Simulation summary

A (100)-oriented surface of monoclinic Ni4ReMo (space group C2/m, #12) (3.8 Å film) was studied in PBEsol, where its average DOS within approximately ±0.2 eV of the Fermi level equals 2.171 states/eV per atom. Within PBEsol, a neutral H interstitial in Sr2Zr7O16 (space group R-3) (25-atom cell, from the pure elements) is found to have an E_f of 1.64 eV. A (010)-oriented surface of monoclinic MgCaC4 (space group Cm, #8) (5.5 Å film) was studied in PBEsol+D3, where its conduction band minimum below the vacuum level equals 3.51 eV. A two-dimensional (2D) nanosheet of Pt4S4Te3Se was studied in HSE06@PBE (remark: doubtful), where its conduction band minimum below the vacuum level equals 4.99 eV. Within PET-MAD-S 1.6 (machine-learned potential), a neutral carbon interstitial in trigonal NbTa2C3 (space group P-3m1, #164) (24-atom cell, from the pure elements) is found to have an E_f of 5.11 eV. Within WC, the (11-20) surface of InAl2P3 (space group P3m1) (8.0 Å film) is found to have a conduction band minimum below the vacuum level of 4.19 eV. The (0001) surface of Ti (space group P6/mmm) (3.7 Å film) was studied in PBEsol, where its WF equals 3.33 eV. Experimentally, Ti (P63/mmc) has a work function of 4.6 eV ((0001) face). Within PBEsol, a (11-20)-oriented surface of trigonal Al2GaInP4 (space group P3m1, #156) (3.9 Å film) is found to have a conduction band minimum below the vacuum level of 3.84 eV. The (110) surface of CoNiSi (space group F-43m) (7.6 Å film) was studied in PBEsol, where its magnetization M equals 0.28 μ_B/atom. A (11-20)-oriented surface of rhombohedral CrAgSeTe (space group R3m, #160) (4.3 Å film) was studied in PBEsol, where its surface energy σ equals 0.28 J/m^2. Within r2SCAN, a neutral oxygen vacancy defect (site 3 of 8) in triclinic SiO2 (space group P1, #1) (24-atom cell) is found to have a computed widest band gap in the vicinity of the Fermi level of 5.785 eV and a computed E_LUMO − E_HOMO of 5.785 eV. In the lab, undoped SiO2 (quartz, P3121) shows a band gap of 9.0 eV (approximate). A (11-20)-oriented surface of trigonal Zn2SSe (space group P3m1, #156) (9.6 Å film) was studied in LDA, where its computed E_gap equals 2.18 eV. Within PET-OMat-S (machine-learned potential), B20 RhGe is found to have a ΔHf of -0.50 eV per atom. As measured, RhGe (Pnma) has a formation enthalpy of -113.8 kJ/mol (direct synthesis calorimetry). Within PBEsol, indium replacing tin in orthorhombic SnSeO4 (space group Pnma, #62) (1 in 4) is found to have a substitution energy of 1.05 eV. Within WC, rhombohedral ScIn2LaO6 (space group R3, #146) is found to have a computed E_gap of 2.59 eV. Within PBEsol, Ga2Al2SbAs3 (space group Fmm2) is found to have a bulk modulus B0 of 66 GPa.